SnCl₃ (C2/m), under 6 GPa; PET-OMAD-S+D3(BJ) (machine-learned potential) (remark: doubtful: the cells may differ in a second way, such as a distortion that only some of them made, so their differences needn't come from the stated change; without LO-TO splitting); highest zone-center phonon frequency 380 cm-1
Ga₄In₃NAs₆ (Cm); r2SCAN meta-GGA (remark: without LO-TO splitting); highest zone-center phonon frequency 538 cm-1
Al₃B₂P₃As₂ (R3m), ε_biax = +1.5% in the (0001) plane; GGA-PBEsol (remark: without LO-TO splitting); highest zone-center phonon frequency 734 cm-1
AuNiSr₄ (P4/mmm); rev-vdW-DF2; density of states within about 0.2 eV of the Fermi level 0.633 states/eV per atom
SrAgSn (P63/mmc); optB86b-vdW; volume 27.1 Å³/atom
CuZrGe (P4/nmm); r2SCAN meta-GGA; lattice constant a 3.813 Å; lattice constant c 6.717 Å; density 7.735 g/cm³; mean distance to the nearest neighbour 2.591 Å
Mn3Pt (Pm-3m), +1% biaxial strain in the (110) plane; GGA-PBEsol (remark: doubtful); net magnetic moment 0.28 μB/atom
α-germanium(II) telluride, ε_biax = -0.8% in the (10-10) plane; PET-OMAD-S (machine-learned potential); volume 25.9 Å³/atom; vs experiment: unstrained GeTe (Fm-3m): volume 27.27 Å³/atom (diffraction)
AuRu₂Y₃ (P4/mmm); DFT-LDA; formation energy -0.53 eV/atom
Sn₂Pb₂SeTe₃ (R3m); GGA-PBEsol; shear modulus (Hill average) 29.35 GPa; Young's modulus (Hill average) 73.05 GPa; elastic constant C11 85.31 GPa; elastic constant C12 21.46 GPa; elastic constant C13 36.55 GPa; elastic constant C33 68.81 GPa
Zn₂YLaCa₂ (Pm); HISS+SOC; theoretical band gap 0.00 eV
BaSWO₆ (P3); GGA-PBEsol; elastic constant C13 36.84 GPa; elastic constant C33 51.30 GPa; elastic constant C44 23.51 GPa; Poisson's ratio (Hill average) 0.393; longitudinal speed of sound in a polycrystal 3.384 km/s; transverse speed of sound in a polycrystal 1.422 km/s
GaIrBe₄ (F-43m); r2SCAN meta-GGA (remark: without LO-TO splitting); highest zone-center phonon frequency 805 cm-1
Al₂In₃P₄Sb (Imm2), ε_[100] = +0.8%, uniaxial; DD-r2SCANH; theoretical band gap 1.48 eV
CsGeSb (P3m1); GGA-PBEsol (remark: without LO-TO splitting); highest zone-center phonon frequency 202 cm-1
Al₂GaN₃ (Immm), under 2 GPa; GGA-PBEsol (remark: without LO-TO splitting); highest zone-center phonon frequency 652 cm-1
AlB₅Sb₅As (Pm); HSE06 hybrid DFT; mean electron effective mass 0.33 m_e
InAl2SbAs2 (Cm); revTPSS; mean electron effective mass 0.08 m_e
A15 Nb3Si (Pm-3n), +0.5% uniaxial strain along [110]; HSE06 hybrid DFT (remark: doubtful: the cells may differ in a second way, such as a distortion that only some of them made, so their differences needn't come from the stated change); density of states within about 0.2 eV of the Fermi level 0.883 states/eV per atom; energy relative to the unstrained cell -3.935 meV/atom; uniaxial stress, positive in tension 0.370 GPa
cesium bisulfide (P2₁/m), at the lattice parameters of RbHS; r2SCAN meta-GGA; mean electronic relative permittivity 2.982; long-wavelength refractive index (mean over directions) 1.727
InAl₇As₅Bi₃ (R3m), at the lattice parameters of InAl₇As₅Sb₃; r2SCAN meta-GGA; lowest optical phonon at the zone centre (negative if imaginary) 22.90 cm⁻¹
Al₂AuPd₃Mg₄ (C2); r2SCAN meta-GGA; formation energy -0.62 eV/atom
Sn₄YSr (I-4m2); r2SCAN+SOC; density of states within about 0.2 eV of the Fermi level 0.398 states/eV per atom
ordered Mo₀.₅W₁.₅Ta (P4/mmm); LDA (VWN); theoretical band gap 0.00 eV
RhRuBa₂Ge₂ (P-4m2); GGA-PBEsol; volume 25.5 Å³/atom
NiTaSi (F-43m), under 20 GPa; LAK; volume 14.0 Å³/atom
Ir₆WNb (P-6m2); HSE06 hybrid DFT; lowest optical phonon at the zone centre (negative if imaginary) 109.1 cm⁻¹
ilmenite-type calcium metastannate, ε_[11-20] = -3%, uniaxial; MACE-MPA-0 (machine-learned potential); energy relative to the unstrained cell 6.051 meV/atom; uniaxial stress, positive in tension -4.508 GPa
Sn2CuO2Cl2 (C2/m); r2SCAN meta-GGA; largest spin moment on one atom 0.639 μB
GaAlY₆N₂ (Fm-3m); HSE06 hybrid DFT; theoretical band gap 0.00 eV
Al₅PdY₃ (P-62m); HSE06 hybrid DFT (remark: doubtful: it includes the strain energy of another functional's geometry); formation energy -0.78 eV/atom
B11 AuTi (P4/nmm); N12; volume 16.6 Å³/atom; vs experiment: AuTi (Pm-3m): volume 17.23 Å³/atom (diffraction)